Computed values

At the r2SCAN level, CoAu3Sb8 in No. 148 shows an atomic volume of 23.8 A^3/atom.
At the r2SCAN level, Ti12Co14Al33 in No. 123 shows a modulus of elasticity in shear of 110 GPa and a tensile modulus of 264 GPa.
At the r2SCAN level, Ca16PtS15 in No. 229 shows an atomic volume of 23.2 A^3/atom.
At the the study of adsorption in HSE06+D4 (starting from r2SCAN's structures) level, the (001) surface plane of Sc4GeP2Se in No. 123 (remark: on one of two sides that nearly tie) shows an E_ads of CO (HSE06+D4) of -0.76 eV and an E_ads(H) − E_ads(CO) (HSE06+D4) of 0.74 eV.
According to r2SCAN, the (111) surface of Mn3CoAs3 in Pnma has a surface energy per unit area of 0.85 J m⁻².
According to r2SCAN, Sc2TaPd9 in P4/mmm has a net magnetization of 0.00 μB per atom.
At the r2SCAN level, Zr5Ge3 in P63/mcm shows a ρλ figure of merit of 25.5 10⁻¹⁶ Ω m², a ρλ figure of merit along the optimum axis of 18.4 10⁻¹⁶ Ω m², a ρλ along the worst axis of 31.5 10⁻¹⁶ Ω m² and a transport spin polarisation P_t (negative for minority spin) of 0.00 %.
According to r2SCAN, CuZnAlS3 in No. 20 has a bulk modulus of 83 GPa.
According to r2SCAN, LaRu3B2 in P6/mmm has a net magnetization of 0.00 μB per atom.
According to r2SCAN+rVV10, NaInTe2 in Ibam has an atomic volume of 30.9 A^3/atom. Measurements on NaInTe2 (I4/mcm) find a volume of 31.53 Å³/atom (diffraction).
At the r2SCAN level, HfTi2ZnGa6Al2 in No. 123 shows a ρ of 7.19 g cm⁻³, an energy relative to competing phases of 50 meV/atom, a cohesive energy E_c of 3.83 eV atom⁻¹ and a density of states at the Fermi energy of 0.41 per eV per atom.
According to r2SCAN, NiRh4Ga3 in Pmmm has a bulk modulus of 216 GPa.
At the r2SCAN level, PbMg3Ti4O12 in R-3 shows an enthalpy of formation of -3.06 eV atom⁻¹.
At the HSE06 level, BaMo3O10 in No. 14 shows an enthalpy of formation of -2.16 eV atom⁻¹.
At the HSE06 level, Rb3PbLa4Ta5O21 in No. 11 shows a calculated band-gap energy of 4.98 eV.
At the r2SCAN+rVV10 level, Ba3SnSi3Se in Cmce (no spin) shows an atomic volume of 31.5 A^3/atom.
At the r2SCAN level, DyPdSb in No. 186 (remark: another defect is cheaper) shows an E_form of the lowest-energy stoichiometric antisite pair of 3.68 eV.
According to r2SCAN, He in an interstitial position (He_i) in Ba2Sc2O5 in No. 55 has a binding energy E_b of one inserted He atom of -0.43 eV, a relaxation volume of one He interstitial of 2.4 Å^3 and a total magnetic moment of the cell with one extra He atom relative to the pristine cell of 0.00 Bohr magnetons.
At the r2SCAN level, HfTiO4 in P2/c shows a CO adsorption energy (r2SCAN) of -0.65 eV, a NH3 adsorption energy (r2SCAN) of -1.51 eV and a ΔE_ad(CO) − ΔE_ad(NH3) from DFT with r²SCAN of 0.86 eV.
According to r2SCAN, ScZr2Al in No. 139 has a site magnetic moment (max.) of 0.24 Bohr magnetons, a magnetization of 0.00 T, an abs(P(E_F)) of 0.00 % and a FM stabilisation energy against the most favourable competing order of -9 meV per magnetic atom.
At the r2SCAN level, Zr3Pt2CuIn2Sb in No. 8 shows a net magnetization of 0.00 μB per atom.
At the r2SCAN+rVV10 level, MgGa3OS4Cl in P-3m1 shows an atomic volume of 19.0 A^3/atom.
At the HSE06 level, Ca3UO4(CO3)2 in No. 15 shows a net magnetization of 0.00 μB per atom.
According to r2SCAN, Y4BiSb3 in R-3m has a bulk modulus of 62 GPa.